Simulation summary

* SnSi4C5 (space group R3m), +1.2% biaxial strain in the (10-10) plane: PET-OMAD-S (machine-learned potential) cell volume per atom 12 Å^3/atom
* MoN$_{2}$Ti (space group P3m1): SevenNet-l3i5 (machine-learned potential) shear modulus (VRH average) 111.2 GPa, Hill-averaged Young's modulus 291.9 GPa, elastic modulus C$_{11}$ 436.7 GPa, elastic modulus C$_{12}$ 195.0 GPa, elastic modulus C$_{13}$ 128.6 GPa, elastic modulus C$_{33}$ 564.1 GPa
* cinnabar-type mercuric selenide: PET-MAD-S 1.6+D3(BJ) (machine-learned potential) lowest Γ-point phonon frequency excluding acoustic modes (imaginary reported as negative) 31.65 cm-1
* ordered SnS$_{0.5}$Se$_{0.5}$ (space group R$\bar{3}$m), at the lattice parameters of Pb$_{2}$SSe: PBEsol shear modulus (VRH average) 27.91 GPa, Hill-averaged Young's modulus 68.26 GPa, elastic modulus C$_{11}$ 75.86 GPa, elastic modulus C$_{12}$ 20.08 GPa, elastic modulus C$_{13}$ 27.57 GPa, elastic modulus C$_{33}$ 67.38 GPa
* S$_{4}$SnZr (space group P3m1): r²SCAN+D3(BJ) lattice parameter a 3.665 Å, lattice parameter c 11.85 Å, D$_{calc}$ 4.075 g/cm^3, mean nearest-neighbour (NN) spacing 2.566 Å
* CuPt-ordered InGaSb2 (space group R3m): PBE lowest Γ-point phonon frequency excluding acoustic modes (imaginary reported as negative) 36.23 cm-1
* SnGePb3 (space group Cm): MACE-MPA-0 (machine-learned potential) cell volume per atom 37 Å^3/atom
* ordered In$_{0.2}$Ga$_{0.8}$N (space group I$\bar{4}$): PBEsol0 computed bandgap energy 3.1 eV [lab value: In0.2Ga0.8N (alloy, P63mc): band gap 2.66 eV (film, 45 nm, band-edge photoluminescence peak)]